Crystal & Symmetry & System & experiment & Method & Remark & Result \\
\hline
LiF & Fm-3m & - & formation enthalpy = -146.3 kcal/mol (rock-salt) & r²SCAN+D3(BJ) & - & energy of formation -3.18 eV/atom \\
hexagonal α-Al$_{2}$S$_{3}$ & - & under biaxial strain of -1% in the (0001) plane & unstrained Al2S3 (α, P61): band gap = 4.1 eV (300 K) & r²SCAN & - & computed smallest direct gap 3.744 eV \\
high quartz (SiO$_{2}$) & - & +1.5% biaxial strain parallel to (10$\bar{1}$0), zero out-of-plane strain & SiO2 (amorphous): electron mass = 0.5 m_e (film, tunnelling effective mass, thermally grown thin oxide, Fowler-Nordheim tunnelling) & SCAN & - & mean electron mass 0.51 m_e \\
GeNb$_{3}$C$_{3}$Sn & P3m1, #156 & - & - & rev-vdW-DF2 & - & density of states within about 0.2 eV of the Fermi level 0.488 states/eV per atom \\
α-quartz GeO$_{2}$ & - & under biaxial strain of +2% in the (0001) plane & unstrained GeO2 (hexagonal, quartz type, P3121): band gap = 6.6 eV & GGA-PBEsol & - & computed band gap 3.31 eV \\
Ca$_{2}$Cu & Pnma, #62 & uniaxial strain ε = +2.4% along [100] & - & PET-OMat-S (machine-learned potential) & - & energy relative to the unstrained cell 1.434 meV/atom; uniaxial stress, positive in tension 0.626 GPa \\
GaB$_{7}$N$_{8}$ & Imm2, #44 & at a pressure of 1 GPa & - & B3LYP & - & computed smallest direct gap 3.493 eV \\
Ca4Bi2O & I4/mmm & +3% uniaxial strain along [001] & - & GGA-PBEsol & without LO-TO splitting & top optical phonon 324 cm-1 \\
ScGaAl2N4 & P3m1 & - & - & PET-OMAD-S (machine-learned potential) & - & shear modulus (Hill average) 76.14 GPa; Young's modulus (Hill average) 199.5 GPa; elastic constant C11 297.4 GPa; elastic constant C12 121.6 GPa; elastic constant C13 112.3 GPa; elastic constant C33 289.9 GPa \\
HfWSbP & Imm2 & -2.4% biaxial strain in the (001) plane & - & PET-MAD-S 1.6 (machine-learned potential) & - & energy relative to the unstrained cell 18.86 meV/atom; mean in-plane stress, positive in tension -6.564 GPa \\
HfWCN & P3m1, #156 & uniaxial strain ε = +1% along [0001] & - & GGA-PBEsol & - & density of states within about 0.2 eV of the Fermi level 0.382 states/eV per atom; mean Fermi velocity 3.560 10⁵ m/s; energy relative to the unstrained cell 2.413 meV/atom; uniaxial stress, positive in tension 7.314 GPa \\
Mo2S2SeTe & P3m1 & - & - & r²SCAN & - & computed band gap 0.34 eV \\
Cu$_{2}$GaAlO$_{4}$ & P$\bar{3}$m1, #164 & - & - & LDA & doubtful & hole mass (harmonic mean over directions) 1.411 m_e \\
ZrSiC$_{2}$ & P6$_{3}$mc, #186 & - & - & HSE06@PBE & - & computed band gap 1.08 eV \\
PbGe$_{7}$ & Pmm2, #25 & - & - & PET-OMat-S (machine-learned potential) & - & bulk modulus 50 GPa \\
ZnSnS$_{2}$ & P$\bar{6}$m2, #187 & - & - & rev-vdW-DF2 & - & energy of formation -0.53 eV/atom \\
AlB$_{2}$ & P6/mmm, #191 & with the lattice vectors of MgB$_{2}$ & unstrained AlB2 (P6/mmm): bulk modulus = 170 GPa & LDA & - & bulk modulus 113 GPa \\
Ge$_{4}$SSe$_{2}$Te & Pm, #6 & - & - & MS2 & doubtful: it includes the strain energy of another functional's geometry & energy of formation -0.15 eV/atom \\
h-BN & - & - & BN (hexagonal (layered), P63/mmc): smallest direct gap = 6.42 eV (film, 300 K, photocurrent excitation spectroscopy) & GW (G₀W₀@PBE) & - & computed smallest direct gap 5.111 eV \\
NiCu2Zn & P4/mmm & at 1.5 GPa & - & GGA-PBE & - & density of states within about 0.2 eV of the Fermi level 0.277 states/eV per atom; mean Fermi velocity 6.379 10⁵ m/s \\
YScAl$_{2}$N$_{4}$ & Pmm2, #25 & uniaxial strain ε = -3% along [100] & - & GGA-PBEsol & - & volume 10.5 Å³/atom \\
MnTe & R$\bar{3}$m, #166 & - & MnTe (hexagonal, P63/mmc): density = 6.2 g/cm³ & GGA-PBEsol & - & density 6.679 g/cm³; mean distance to the nearest neighbour 2.831 Å; lattice constant a 3.986 Å; lattice constant c 9.892 Å; mean distance from the Te site to its 6 nearest neighbours 2.831 Å \\
Cu$_{2}$PbO$_{2}$ & C2/c, #15 & under biaxial strain of -1.5% in the (001) plane & - & revPBE+D3(BJ) & doubtful & hole mass (harmonic mean over directions) 1.687 m_e \\
Cu$_{2}$InAlO$_{4}$ & C2/m, #12 & uniaxial strain ε = -0.8% along [010] & - & LDA & - & mean electron mass 0.53 m_e \\
Y$_{2}$Sc$_{3}$AlN$_{6}$ & Cm, #8 & - & - & revTPSS & - & volume 12.3 Å³/atom \\
Sn4S5Se3 & R3m & -2.25% uniaxial strain along [1-100] & - & r²SCAN & - & mean electron mass 0.37 m_e \\
Ba$_{2}$TaSnO$_{6}$ & P4/mmm, #123 & under biaxial strain of +1.2% in the (100) plane & - & PET-OMat-S (machine-learned potential) & - & energy relative to the unstrained cell 3.072 meV/atom; mean in-plane stress, positive in tension 2.670 GPa \\
InAl$_{2}$P$_{3}$ & P3m1, #156 & uniaxial strain ε = +2% along [1$\bar{1}$00] & - & GGA-PBE & - & volume 22.8 Å³/atom \\
half-Heusler CuCdSb & - & - & - & GGA-PBEsol & - & lowest optical phonon at the zone centre (negative if imaginary) 109.2 cm⁻¹ \\
Zn4Te3S & Cc & P1 order with 42% unlike pairs & - & PW91 & - & hole mass (harmonic mean over directions) 0.225 m_e; shear modulus (Hill average) 21.25 GPa; Young's modulus (Hill average) 55.54 GPa; highest zone-centre vibration of the computed cell 261.1 cm⁻¹; energy relative to the Cm order -4.347 meV/atom; Poisson's ratio (Hill average) 0.307 \\
HfSi2O6 & C222 & +3.6% shear strain between [100] and [010] & - & PET-OMat-S (machine-learned potential) & - & energy relative to the unstrained cell 1.519 meV/atom; shear stress 0.860 GPa \\
LiScBi$_{2}$O$_{7}$ & C2, #5 & - & - & GGA-PBE & - & density 6.293 g/cm³; mean distance to the nearest neighbour 2.037 Å; lattice constant a 7.299 Å; lattice constant b 7.892 Å; lattice constant c 5.435 Å; β of the conventional cell 101.3 ° \\